DFT results

Task: estimate the HSE06 result for Hf3SnO8 (P2, No. 3).
Answer: theoretical least direct gap 5.65 eV, theoretical band gap with spin-orbit coupling 5.52 eV, density 8.90 g/cm³ and energy above competing phases 31 meV/atom

Task: estimate the HSE06 result for Mg4TeSe3 (R3m).
Answer: theoretical least direct gap 2.46 eV and theoretical band gap with spin-orbit coupling 2.17 eV

Q: What does HSE06 give for In2AlSb3 (I-4m2, No. 119)?
A: The theoretical least direct gap is 0.93 eV.

Q: What does HSE06 give for BaSn2P2 (R-3m, No. 166)?
A: The theoretical least direct gap is 0.19 eV and the theoretical band gap with spin-orbit coupling is 0.15 eV.

Q: What does HSE06 give for Ag2ZnSiTe4 (I-42m, No. 121)?
A: The theoretical least direct gap is 0.95 eV and the theoretical band gap with spin-orbit coupling is 0.71 eV.

Task: estimate the HSE06 result for TbOBr (R-3m, No. 166) (remark: 4f levels left out).
Answer: theoretical least direct gap 4.03 eV

Measurements on BPS4 (alloy, Ibam) find a band gap of 3.3 eV (UV-vis-NIR spectroscopy).
Q: What does HSE06 give for BPS4 (I222, No. 23)?
A: The theoretical least direct gap is 3.27 eV.

Task: estimate the HSE06 result for InSiTe3 (P63/mcm).
Answer: theoretical least direct gap 1.28 eV and theoretical band gap with spin-orbit coupling 1.03 eV

When SrAl2SiO3N2 (P212121) is measured, the density is 3.701 g/cm³ (orthorhombic, calculated from lattice parameters).
Q: What does HSE06 give for SrAl2SiO3N2 (P2_12_12_1, No. 19)?
A: The theoretical least direct gap is 5.26 eV, the theoretical band gap with spin-orbit coupling is 5.26 eV, the density is 3.62 g/cm³ and the energy above competing phases is 6 meV/atom.

Task: estimate the HSE06 result for CaSO4 (P6_222, No. 180).
Answer: theoretical least direct gap 7.60 eV

Task: estimate the HSE06+D3 result for Ag2HgGeTe2Se2 (C2).
Answer: theoretical least direct gap 0.64 eV, theoretical band gap with spin-orbit coupling 0.48 eV, density 6.79 g/cm³ and energy above competing phases 44 meV/atom

Task: estimate the HSE06 result for LaBi3Se6 (P2_1/m, No. 11).
Answer: theoretical least direct gap 1.58 eV